DFT results

Formula  Symmetry  Functional  Result  observed
hexagonal CeNdH2Br4  P-6m2  r²SCAN+rVV10  avg. Bader vol. (Ce) 19.1 Å^3; avg. Bader vol. (Nd) 18.2 Å^3; avg. Bader vol. (H) 8.1 Å^3; avg. Bader vol. (Br) 35.1 Å^3  -
hexagonal Zr6InSn intermetallic  P-6m2  r2SCAN  ε′(633 nm) 0.40; imaginary part of the dielectric constant at a wavelength of 633 nm 21  -
tetragonal Sc5Si3 (scandium silicide)  I4/mcm  r2SCAN  number of interstitial electrons per formula unit 0.17  -
Hg  Im-3m  r2SCAN  bulk modulus K 19 GPa  Hg (solid, R-3m): bulk modulus = 38.2 GPa (isothermal)
orthorhombic Ag3SbF8  C222  r²SCAN+rVV10  mean atoms-in-molecules (AIM) charge on Ag 0.75 e; mean atoms-in-molecules (AIM) charge on Sb 3.39 e; mean atoms-in-molecules (AIM) charge on F -0.70 e  -
Sr2Cu3AuSb4  P-4m2  r2SCAN  CIELAB lightness L* 72; a* value -3; b* (CIELAB color) -7; chroma (C*ab) 8  -
cubic Au4SnSb3 (gold tin antimonide)  Pm-3m  r2SCAN  bulk modulus K 90 GPa  -
monoclinic Ga2S3  Cc  r2SCAN  modulus of elasticity in shear 26.8 GPa; elastic modulus 65.6 GPa; Poisson's coefficient ν 0.22; crystal density 3.58 g/cm³; inverse volume compressibility 38.8 GPa; universal anisotropy 1.0  density = 3.65 g/cm³ (298 K), bulk modulus = 47 GPa (powder, high-pressure X-ray diffraction)
orthorhombic Sr2NiAg intermetallic  Amm2  r2SCAN  occupation n_3d per Ni atom 9.2; centroid of the occupied Ni 3d PDOS (EF = 0) -1.00 eV; occupation n_4d per Ag atom 9.9; centroid of the occupied Ag 4d PDOS (EF = 0) -5.16 eV  -
triclinic C10H13NO5  P-1  r²SCAN+rVV10  average volume per atom 8.6 Å^3/atom  -
Ca2PtGe  P21/m  r2SCAN  avg. Bader vol. (Ca) 15.3 Å^3; avg. Bader vol. (Pt) 36.2 Å^3; avg. Bader vol. (Ge) 32.4 Å^3  -
Ba2Ta2TeO10  Pbca  r2SCAN  mean atoms-in-molecules (AIM) charge on Ba 1.69 e; mean atoms-in-molecules (AIM) charge on Ta 2.95 e; mean atoms-in-molecules (AIM) charge on Te 3.46 e; mean atoms-in-molecules (AIM) charge on O -1.27 e  -
orthorhombic Ba2Te2Se5  Imma  r²SCAN+rVV10  avg. Bader vol. (Ba) 30.2 Å^3; avg. Bader vol. (Te) 28.1 Å^3; avg. Bader vol. (Se) 36.1 Å^3  -
monoclinic Ca2MnInO5 (calcium manganese indium oxide)  P2_1  r²SCAN+U  mean atoms-in-molecules (AIM) charge on Ca 1.58 e; mean atoms-in-molecules (AIM) charge on Mn 1.73 e; mean atoms-in-molecules (AIM) charge on In 1.89 e; mean atoms-in-molecules (AIM) charge on O -1.36 e  -
Mg4Rh7P6  Im-3m  r2SCAN  ratio of absorption cross-section to particle volume for a small sphere suspended in water at wavelengths of 400 to 700 nm 12 μm²/μm³; ratio of absorption cross-section to particle volume for a small sphere suspended in water at wavelengths of 700 to 1350 nm 3.9 μm²/μm³  -
tetragonal ScAu3 intermetallic  I4/mmm  r2SCAN  CIELAB lightness L* 72; a* value 6; b* (CIELAB color) 2; chroma (C*ab) 6  -